{"formula": "RbCdBiF6", "sg": "P312", "xc": "r²SCAN+D3(BJ)-ATM", "remark": "doubtful: it includes the strain energy of another functional's geometry", "formation energy [eV/atom]": -2.60}
{"formula": "Nb3WO8 (niobium tungsten oxide)", "sg": "R3m", "xc": "rVV10", "bulk modulus [GPa]": 97}
{"formula": "ZrTiPtSe6 (zirconium titanium platinum selenide)", "sg": "P3m1", "xc": "optB88-vdW", "density of states within about 0.2 eV of the Fermi level [states/eV per atom]": 0.228}
{"formula": "WTaGeSi3", "sg": "Amm2", "xc": "HSE06", "volume [Å³/atom]": 14.3}
{"formula": "SrAuGe3 (strontium gold germanide)", "sg": "I4mm", "xc": "HSE06", "remark": "doubtful: it includes the strain energy of another functional's geometry", "formation energy [eV/atom]": -0.39}
{"formula": "γ′-trinickel aluminide", "case": "+3.6% biaxial strain in the (110) plane", "xc": "LDA", "theoretical band gap [eV]": 0.00, "lab value": "unstrained Ni3Al (Cu3Au type, Pm-3m): band gap = 0 eV (a metal, no gap)"}
{"formula": "MgPbSnS3", "sg": "P3m1", "xc": "HSE06", "theoretical smallest direct gap [eV]": 0.974}
{"formula": "CaLaIn4", "sg": "Imm2", "case": "-1% uniaxial strain along [100]", "xc": "r²SCAN+D3(BJ)-ATM", "volume [Å³/atom]": 27.4}
{"formula": "intermetallic ReFe2In", "sg": "Fm-3m", "case": "on the lattice of MnFe2In", "xc": "WC", "magnetic moment [μB/atom]": 0.48}
{"formula": "Ta3AlC2 MAX phase", "case": "at 8 GPa", "xc": "r²SCAN", "volume [Å³/atom]": 12.8, "lab value": "Ta3AlC2 (P63/mmc) at ambient pressure: volume = 13.32 Å³/atom (293 K, diffraction)"}
{"formula": "intermetallic NbWMo4", "sg": "Cmmm", "xc": "HSE06", "remark": "without LO-TO splitting", "highest zone-center phonon [cm-1]": 290}
{"formula": "Cu3TaSe3Te", "sg": "R3m", "xc": "OFR2", "theoretical smallest direct gap [eV]": 1.908}
{"formula": "Ge4F4I3Br", "sg": "Cm", "xc": "r²SCAN+rVV10+SOC", "volume [Å³/atom]": 24.7}
{"formula": "Pb5SnS5Se", "sg": "P3m1", "xc": "r²SCAN", "formation energy [eV/atom]": -0.64}
{"formula": "IrRh3", "sg": "I4/mmm", "xc": "optPBE-vdW", "volume [Å³/atom]": 14.3}
{"formula": "CdCoOS", "sg": "P4/nmm", "xc": "HSE06", "density of states within about 0.2 eV of the Fermi level [states/eV per atom]": 0.131, "spin polarisation near the Fermi level [%]": 42.26, "largest spin moment on one atom [μB]": 2.569}
{"formula": "intermetallic MoRh2Al", "sg": "P4/mmm", "xc": "r²SCAN", "density of states within about 0.2 eV of the Fermi level [states/eV per atom]": 0.341, "mean Fermi velocity [10⁵ m/s]": 5.712, "shear modulus (Hill average) [GPa]": 143.2, "Young's modulus (Hill average) [GPa]": 361.2, "elastic constant C11 [GPa]": 477.2, "elastic constant C12 [GPa]": 101.7}
{"formula": "InGa2AlAs4 (indium gallium aluminum arsenide)", "sg": "Pmm2", "case": "+2.4% biaxial strain in the (100) plane", "xc": "r²SCAN", "remark": "without LO-TO splitting", "highest zone-center phonon [cm-1]": 361}
{"formula": "Sc2TeSe3", "sg": "P1", "case": "-4.5% biaxial strain in the (010) plane", "xc": "SOGGA", "energy relative to the unstrained cell [meV/atom]": 25.36, "mean in-plane stress, positive in tension [GPa]": -3.935}
{"formula": "Ca3MgC8 (calcium magnesium carbide)", "sg": "Immm", "xc": "PBEsol", "highest zone-centre vibration of the computed cell [cm⁻¹]": 1983}
{"formula": "Mg2ZnCdPt2O8", "sg": "Imm2", "case": "+0.5% uniaxial strain along [010]", "xc": "r²SCAN", "lattice constant a [Å]": 6.015, "lattice constant b [Å]": 6.259, "lattice constant c [Å]": 8.635, "density [g/cm³]": 7.607, "mean distance to the nearest neighbour [Å]": 2.012, "shortest distance from Mg to its first shell of neighbours [Å]": 2.027}
{"formula": "Ge2As2Te5", "sg": "P-3m1", "xc": "SCAN", "theoretical band gap [eV]": 0.29}
{"formula": "Na2CuRhCl6", "sg": "R3", "xc": "r²SCAN", "remark": "doubtful", "hole mass (harmonic mean over directions) [m_e]": 8.198}
{"formula": "SnGe", "sg": "F-43m", "xc": "r²SCAN+SOC", "theoretical band gap [eV]": 0.00}
{"formula": "intermetallic NiPtAl2", "sg": "Fm-3m", "xc": "LDA", "volume [Å³/atom]": 12.8}
{"formula": "NiPdSn", "sg": "I4/mmm", "xc": "PBEsol", "remark": "doubtful: the cell is unstable against strain in DFT", "elastic constant C11 [GPa]": 183.8, "elastic constant C12 [GPa]": 132.7, "elastic constant C13 [GPa]": 115.5, "elastic constant C33 [GPa]": 239.0, "elastic constant C44 [GPa]": -16.38}
{"formula": "Mg2Zn3S4Se", "sg": "R3m", "xc": "HSE06", "lowest optical phonon at the zone centre (negative if imaginary) [cm⁻¹]": 37.22}
{"formula": "In3GaAs3Sb", "sg": "Pm", "xc": "PBEsol", "volume [Å³/atom]": 28.3}
{"formula": "intermetallic TiRhAu", "sg": "C2/c", "case": "on the lattice of TiRhCu", "xc": "r²SCAN", "mean distance to the nearest neighbour [Å]": 2.565, "mean distance from the Au site to its 12 nearest neighbours [Å]": 2.710}
{"formula": "In3Al3Sb2As4", "sg": "P3m1", "xc": "r²SCAN", "formation energy [eV/atom]": -0.38}
{"formula": "ZnRu2B2 (zinc ruthenium boride)", "sg": "P4/mbm", "case": "on the lattice of MgRu2B2", "xc": "r²SCAN+SOC", "density of states within about 0.2 eV of the Fermi level [states/eV per atom]": 0.376}
{"formula": "V4C3 (vanadium carbide)", "sg": "Cmmm", "xc": "r²SCAN+SOC", "volume [Å³/atom]": 9.9}